{"compound": "K2CuBiBr6", "space_group": "Fm-3m", "system": "at 2 GPa", "method": "RPBE", "remark": "without LO-TO splitting", "highest Γ-point phonon frequency [1/cm]": 191}
{"compound": "PrMn3C2", "space_group": "P6/mmm", "method": "PET-OMat-S (machine-learned potential)", "remark": "without LO-TO splitting", "highest Γ-point phonon frequency [1/cm]": 517}
{"compound": "PbCdSeTe", "space_group": "R3m", "system": "at 4 GPa", "method": "PBE", "remark": "without LO-TO splitting", "highest Γ-point phonon frequency [1/cm]": 138}
{"compound": "HfNb3O8", "space_group": "Immm", "method": "MACE-MPA-0 (machine-learned potential)", "remark": "without LO-TO splitting", "highest Γ-point phonon frequency [1/cm]": 567}
{"compound": "TiSn3O8", "space_group": "Immm", "system": "-3% uniaxial strain along [100]", "method": "PBE", "remark": "without LO-TO splitting", "highest Γ-point phonon frequency [1/cm]": 725}
{"compound": "GaAlP2", "space_group": "R3m", "method": "PBEsol", "remark": "without LO-TO splitting", "highest Γ-point phonon frequency [1/cm]": 437}
{"compound": "zinc-blende silver(I) chloride", "method": "PBEsol", "remark": "without LO-TO splitting", "highest Γ-point phonon frequency [1/cm]": 143, "expt.": "AgCl (Fm-3m): highest zone-centre phonon = 105 cm⁻¹ (290 K, far-infrared reflection)"}
{"compound": "IrNi3Ge2Si2", "space_group": "Pm", "method": "MACE-MPA-0 (machine-learned potential)", "remark": "without LO-TO splitting", "highest Γ-point phonon frequency [1/cm]": 361}
{"compound": "B1 zinc(II) oxide", "system": "+1% biaxial strain in the (001) plane", "method": "PBEsol", "remark": "without LO-TO splitting", "highest Γ-point phonon frequency [1/cm]": 278, "expt.": "ZnO (P63mc): highest zone-centre phonon = 552 cm⁻¹ (the silent B1 mode, at 10 K, by inelastic neutron scattering, on a single crystal)"}
{"compound": "ZnAg3", "space_group": "Cmmm", "system": "on the lattice of AuAg3", "method": "PET-OMat-S (machine-learned potential)", "remark": "without LO-TO splitting", "highest Γ-point phonon frequency [1/cm]": 163}
{"compound": "RuNi", "space_group": "Pm-3m", "method": "PET-OMat-S (machine-learned potential)", "remark": "without LO-TO splitting", "highest Γ-point phonon frequency [1/cm]": 220}
{"compound": "Ag2BiSbO6", "space_group": "R3", "method": "MACE-MPA-0 (machine-learned potential)", "remark": "doubtful: it relaxed to a cell whose proportions differ from the given one's by over 8%; without LO-TO splitting", "highest Γ-point phonon frequency [1/cm]": 538}